Calculated properties

ordered LaAl0.5In0.5O3 (R-3)
functional: HSE
mean atomic volume: 12.4 Å³/atom

wurtzite-stannite MgCu2SiSe4, -1% [010] uniaxial strain
functional: GGA-PBEsol
mean atomic volume: 21.6 Å³/atom
observed: unstrained MgCu2SiSe4 (Pmn21): volume 21.98 Å³/atom (293 K, diffraction)

C2N2S3 (Pnma), at 4 GPa
functional: rVV10
mean atomic volume: 15.9 Å³/atom
observed: C2N2S3 (Pnma) at ambient pressure: volume 20.20 Å³/atom (diffraction)

AuSnSb (P-43m)
functional: GGA-PBEsol
mean atomic volume: 25.3 Å³/atom

TaNbAu6Zn4 (P4/mmm)
functional: PET-OMat-S (machine-learned potential)
mean atomic volume: 16.7 Å³/atom

Co2 Mg1 Si1 (Fm-3m)
functional: PET-OMat-S (machine-learned potential)
mean atomic volume: 11.6 Å³/atom

ordered Zn2S0.5Se0.5Po (I-42m), +3% [110] uniaxial strain
functional: PET-MAD-S 1.6 (machine-learned potential)
mean atomic volume: 26.3 Å³/atom

Tl2MgFCl3 (Immm)
functional: r²SCAN
mean atomic volume: 24.2 Å³/atom